Computed values

Within PBE+D3(BJ), NbSnS4 (P2/m) is found to have an electronic density of states near the Fermi level (within about 0.4 eV) of 0.355 states/eV per atom, a shear modulus (VRH average) of 26.30 GPa, a Hill Young's modulus E_H of 64.27 GPa and a maximum zone-centre phonon frequency ω_max of the modelled cell of 329.9 1/cm.
tetragonal Ga4IrPd3La2 (#99) was studied in DFT (r2SCAN), where its electronic density of states near the Fermi level (within about 0.2 eV) equals 0.791 states/eV per atom.
Within RPBE, rhombohedral BiNaF4 (#166) is found to have a mean atomic volume of 17 Å³/atom.
monoclinic ordered InGa0.5Al0.5Se3 (#8) was studied in DFT (PBE), where its formation energy from the elements equals -0.6 eV per atom.
Within PET-OMat-S (machine-learned potential), L1₁-ordered CuPt is found to have a mean atomic volume of 14 Å³/atom.
rhombohedral SnNb3Hf3Sb (#146) was studied in DFT (PBEsol), where its mean atomic volume equals 19 Å³/atom.
BaTiO2S (P4/mmm) was studied in DFT (LDA), where its mean atomic volume equals 15 Å³/atom.
orthorhombic BiTaK2O6 (#38) was studied in SevenNet-l3i5 (machine-learned potential), where its formation energy from the elements equals -1.9 eV per atom.
Within DFT (PBE), orthorhombic Cd4PbSrO6 (#65) (with the lattice vectors of SrPbMn4O6) is found to have an average nearest-neighbor distance of 2.120 angstrom and an average of the 4 shortest interatomic distances from the Cd site of 2.101 angstrom.
In experiments on AlCl3 (hexagonal), the formation enthalpy is -704.2 kJ/mol (298 K). Within DFT (r2SCAN), rhombohedral AlCl3 (#167) is found to have a formation energy from the elements of -1.6 eV per atom.
Within DFT (r2SCAN), orthorhombic TiHfMgO5 (#38) (-2% equibiaxial strain in (100)) is found to have a calculated band-gap energy of 3.6 eV.
Within DFT (r2SCAN), orthorhombic ordered Ta0.25Nb0.75As0.5P0.5 (#25) (-1.2% axial strain in the [001] direction) is found to have an a-axis length of 3.384 angstrom, a lattice constant b of 3.423 angstrom, a unit cell dimension c of 11.47 angstrom, a density of 8.395 g cm⁻³, an average nearest-neighbor distance of 2.554 angstrom and a smallest first-neighbour distance of tantalum of 2.518 angstrom.
orthorhombic SnHfPb2O6 (#38) was studied in DFT (PBEsol), where its a-axis length equals 4.110 angstrom, its lattice constant b equals 8.179 angstrom, its unit cell dimension c equals 8.248 angstrom, its density equals 9.674 g cm⁻³ and its average nearest-neighbor distance equals 2.134 angstrom.
Measurements on SnO2 (P42/mnm) find a band gap of 3.5 eV (approximate). rutile SnO2 (#136) was studied in HSE06@PBE, where its calculated band-gap energy equals 2.7 eV.
Ag3Sn (P-6m2) (at 10 GPa) was studied in DFT (PBE), where its electronic density of states near the Fermi level (within about 0.2 eV) equals 0.253 states/eV per atom and its mean Fermi speed equals 12.42 10⁵ m/s.
Within GFN1-xTB (tight binding), ZrSSe (C2/m) (+0.75% uniaxial strain along [010]) (remark: doubtful: it relaxed to a cell whose proportions differ from the given one's by over 8%) is found to have a mean atomic volume of 23 Å³/atom.
As measured, GaN (P63mc) has a shear modulus of 118 GPa, a Young's modulus of 308 GPa (single crystal), a C11 of 390 GPa (298 K), a C12 of 145 GPa (298 K), a C13 of 110 GPa (wurtzite, 298 K) and a C33 of 398 GPa (wurtzite, single crystal, bulk). Within GFN1-xTB (tight binding), wurtzite GaN is found to have a shear modulus (VRH average) of 52.88 GPa, a Hill Young's modulus E_H of 134.2 GPa, a single-crystal elastic constant C11 of 175.0 GPa, a single-crystal elastic constant C12 of 63.93 GPa, a single-crystal elastic constant C13 of 48.77 GPa and a single-crystal elastic constant C33 of 200.3 GPa.
In experiments on SiO2 (alpha, P3121), the formation enthalpy is -910.94 kJ/mol, or -3.1471 eV/atom (298 K). fluorite-type SiO2 (Fm-3m) was studied in DFT (LDA), where its formation energy from the elements equals -2.1 eV per atom.
Within DFT (PBEsol), orthorhombic Co3Fe (#65) (-1.2% equibiaxial strain in (001)) is found to have a longest Co bond length in the first coordination shell of 2.500 angstrom and an ε_⊥ (normal to the (001) plane) of 0.921 %.
tetragonal In6La (#125) (+3% [100] uniaxial strain, lateral dimensions fixed) was studied in WC, where its electronic density of states near the Fermi level (within about 0.4 eV) equals 0.291 states/eV per atom.
orthorhombic Pb3SeO6 (#63) (at 3 gigapascals) was studied in rVV10 (remark: doubtful), where its directionally averaged hole effective mass (harmonic mean) equals 1.662 m₀.
monoclinic PbCu2O2 (#15) was studied in vdW-DF2, where its electron effective mass equals 0.51 m₀.
Within DFT (PBE), Ti4MoAl3 (Cm) (-3% biaxial strain in the (100) plane, other dimensions held) is found to have an electronic density of states near the Fermi level (within about 0.2 eV) of 0.757 states/eV per atom.
Within MACE-MPA-0 (machine-learned potential), tetragonal LiNiLa2Sb4 (#115) (-1% equibiaxial strain in (100)) is found to have a mean atomic volume of 25 Å³/atom.
rhombohedral BiFeO3 (R3c) was studied in hybrid DFT (HSE06), where its calculated band-gap energy equals 3.3 eV.
Within PET-MAD-S 1.6 (machine-learned potential), orthorhombic ordered W0.75Mo0.25O3 (#25) (+1.5% equibiaxial strain in (001)) is found to have a mean atomic volume of 14 Å³/atom.
In experiments on GdN (Fm-3m), the saturation moment per atom is 3.3 μB (0 K). Within PBEsol+D3, NaCl-type GdN is found to have a magnetic moment of 3.5 μ_B/atom.
trigonal CrTiZrN3 (#156) was studied in MACE-MPA-0 (machine-learned potential) (remark: not the ground state), where its frequency of the lowest Γ-point optical mode (negative values denote imaginary frequencies) equals 100.1 1/cm.
In the lab, HgTe (zinc blende, F-43m) shows a highest zone-centre phonon of 116 cm⁻¹ (film, 1.5 K, resonant Raman scattering). Within DFT (PBEsol), zinc-blende HgTe (+2.4% axial strain in the [001] direction) (remark: without LO-TO splitting) is found to have a highest phonon wavenumber at q = 0 (without LO–TO splitting) of 110 1/cm.
An isolated sheet of WTaS4 (with the lattice vectors of TaWSe4) was studied in DFT (PBE), where its work function equals 6.1 eV.
Within DFT (r2SCAN), monoclinic Nb2O5 (#10) (-1% axial strain in the [010] direction) is found to have a directionally averaged hole effective mass (harmonic mean) of 1.849 m₀, an energy difference ΔE with respect to the unstrained lattice of 1.948 meV per atom and an applied uniaxial stress (σ > 0 for tension) of -4.134 GPa.
PbSi5N8 (Pm) was studied in DFT (PBE) (remark: doubtful), where its directionally averaged hole effective mass (harmonic mean) equals 1.970 m₀.